Calculated properties

Calculations on Tl₂CaHfS₄ (space group C2/c, monoclinic) with r2SCAN+rVV10 yield an average volume per atom of 24 A^3/atom.
Calculations on Li₄SeBr₂ (space group R3m, rhombohedral) with r2SCAN+D4 yield an average volume per atom of 22 A^3/atom.
With r2SCAN+rVV10, we obtain for LiLaTe₂ (space group R-3m, rhombohedral) an average volume per atom of 31 A^3/atom.
Calculations on vacancy-ordered double perovskite cesium hexabromostannate with r²SCAN yield an average volume per atom of 37 A^3/atom.
With r²SCAN, we obtain for NbFeRu₂ (space group P4/mmm, tetragonal) an average volume per atom of 15 A^3/atom.
Calculations on ThRh₃B₂ (space group P6/mmm, hexagonal) with r2SCAN+rVV10 yield an average volume per atom of 14 A^3/atom.
Calculations on Nb₂BAs (space group P6₃/mmc, hexagonal) with r²SCAN yield an average volume per atom of 15 A^3/atom.
Calculations on Li₄LaBi₃ (space group P4/mmm, tetragonal) with GGA-PBE yield an average volume per atom of 25 A^3/atom.
Calculations on Zr₂NbMoCl₂ (space group P4mm, tetragonal) with vdW-DF3-opt2 yield an average volume per atom of 20 A^3/atom.
With r²SCAN, we obtain for Na23Ba6B30 (space group P4/mmm) an average volume per atom of 22 A^3/atom.
Calculations on Ba3Ga2Se6 (space group C2/c) with r2SCAN+rVV10 yield an average volume per atom of 30 A^3/atom.
Calculations on BaAg₂CuTe₃ (space group P4/nmm, tetragonal) with r²SCAN yield an average volume per atom of 28 A^3/atom.
With GGA-PBEsol, we obtain for HoAlSiO (space group P4/nmm, tetragonal) an average volume per atom of 17 A^3/atom.
Calculations on NaCuZrSe₃ (space group Cmcm, orthorhombic) with HSE yield an average volume per atom of 22 A^3/atom.
Experiment gives MoSb2O6 (P-1) a volume of 14.05 Å³/atom (diffraction). Calculations on MoSb₂O₆ (space group Fmm2, orthorhombic) with r2SCAN+rVV10 yield an average volume per atom of 14 A^3/atom.
Calculations on Y2O2S (space group Immm) with r²SCAN yield an average volume per atom of 19 A^3/atom.
With r²SCAN, we obtain for vanadium monohydride (VH) (space group I-4m2, tetragonal) an average volume per atom of 8 A^3/atom.
Calculations on CaCu4As2 (space group R-3m) with r2SCAN+rVV10 yield an average volume per atom of 16 A^3/atom.
With r²SCAN, we obtain for Pd₂Cu₃Zn₄In (space group R3m, rhombohedral) an average volume per atom of 14 A^3/atom.
Calculations on calcium nitride bromide (Ca₂NBr) (space group R-3m, rhombohedral) with r²SCAN yield an average volume per atom of 20 A^3/atom.
With r²SCAN, we obtain for Rb₂CaHfO₄ (space group P2/c, monoclinic) an average volume per atom of 16 A^3/atom.
With r²SCAN, we obtain for Zn₂(SO₄)S (space group P2₁, monoclinic) an average volume per atom of 14 A^3/atom.
Calculations on SbIO₂F₄ (space group P-1, triclinic) with r2SCAN+D4 yield an average volume per atom of 16 A^3/atom.
With r²SCAN, we obtain for Ba₄AlSi₃ (space group Pmc2₁, orthorhombic) an average volume per atom of 33 A^3/atom.